First-principles data

crystal, space group, system, functional, remark, result, experiment
Eu₂Re₃Ru, "P6₃/mmc, #194", -, PBE+U, -, V/N 19.3 Å³ per atom, -
GeMg₂O₄Sn, "Cm, #8", under uniaxial strain of -2% in the [100] direction, rev-vdW-DF2, doubtful: the result may have an error that comes from the set-up or the analysis, electron band mass 3.61 m0, -
Si3C2Ge, Pmm2, -0.8% biaxial strain in the (010) plane, PBE+D3(BJ), -, DOS within ~0.4 eV of E_F 0.134 states/eV per atom, -
Ta3Nb4N7, I4/mmm, I4/mmm order with 19% unlike pairs, WC, doubtful: it includes the strain energy of another functional's geometry, formation enthalpy -1.33 eV per atom, -
MgO, Fm-3m, -1.2% biaxial strain in the (111) plane, PET-OMAD-S (machine-learned potential), -, V/N 9.2 Å³ per atom, "unstrained MgO (Fm-3m): volume 9.28 Å³/atom (77 K, diffraction)"
Ag₄Fe₆Na, "Fddd, #70", -, DFT (PBE), -, unit cell dimension a 7.668 Å; lattice parameter b 9.839 Å; c-axis lattice parameter 20.15 Å, -
Ag₄In, "P6̄m2, #187", -, SevenNet-l3i5 (machine-learned potential), -, C44 13.01 GPa, -
C₅Ge₃, "P4̄3m, #215", -, GFN1-xTB (tight binding), -, harmonic mean of the directional hole effective masses 0.578 m0; Hill shear modulus 142.4 GPa; Hill-averaged Young's modulus 349.9 GPa; C11 367.4 GPa; C12 138.8 GPa, -
spinel CuS₄V₂, -, external pressure of 3 GPa, DFT (PBEsol), "doubtful: the run may have ended in a false, metastable or unconverged electronic or spin state", net magnetic moment μ 0.34 μB per atom, -
CdGe₄Ni₃O₈, "Pm, #6", -, PW91, not the ground state, net magnetic moment μ 0.38 μB per atom, -
BaTiO3, Amm2, "+1.5% biaxial strain in the (010) plane, other dimensions held", DFT (PBEsol), doubtful, harmonic mean of the directional hole effective masses 1.233 m0, -
Mn2CoNi, Pmmm, -, PW91, -, DOS within ~0.4 eV of E_F 1.283 states/eV per atom; largest local magnetic moment (spin contribution) 2.418 μB, -